Simulation summary

| Formula | Symmetry | Theory | Atomic volume [Å³/atom] | experiment |
|---|---|---|---|---|
| hexagonal Ti6Al4C7 | P-6m2, #187 | r2SCAN | 11.4 | - |
| orthorhombic Cs2CdSnTe4 | Fddd, #70 | r2SCAN+rVV10 | 42.1 | - |
| CsZnAl2As3 | P42/mmc | r2SCAN | 25.2 | - |
| tetragonal Sc2Mo7Ni | P4/mmm, #123 | r2SCAN | 16.1 | - |
| cubic Ba16ScGa7Nb8O48 | Fm-3m, #225 | r2SCAN | 13.2 | - |
| tetragonal CuAg2Au3 | P4/mmm, #123 | r2SCAN | 16.4 | - |
| orthorhombic MnTe2O5 | Pbcn, #60 | r2SCAN+U | 15.5 | volume = 15.40 Å³/atom (diffraction) |
| CoVO4 | I41md | r2SCAN+U | 9.2 | - |
| cubic Ta7W | Pm-3, #200 | r2SCAN | 18.1 | - |
| rhombohedral CaInO2 | R-3m, #166 | r2SCAN | 14.3 | - |
| CsBa2Pd2Si15 | I-4m2 | r2SCAN | 21.4 | - |
| hexagonal molybdenum(III) oxide (Mo2O3) | P6_322, #182 | r2SCAN+U | 11.8 | - |
| CsAsOF2 | P212121 | r2SCAN | 20.9 | - |
| orthorhombic MgBeGeB5 | Cmce, #64 | r2SCAN | 9.9 | - |
| tetragonal Fe2NiPd | P4/mmm, #123 | r2SCAN | 12.5 | - |
| trigonal Nb3As2Te2 | P-3m1, #164 | r2SCAN+rVV10 | 21.6 | - |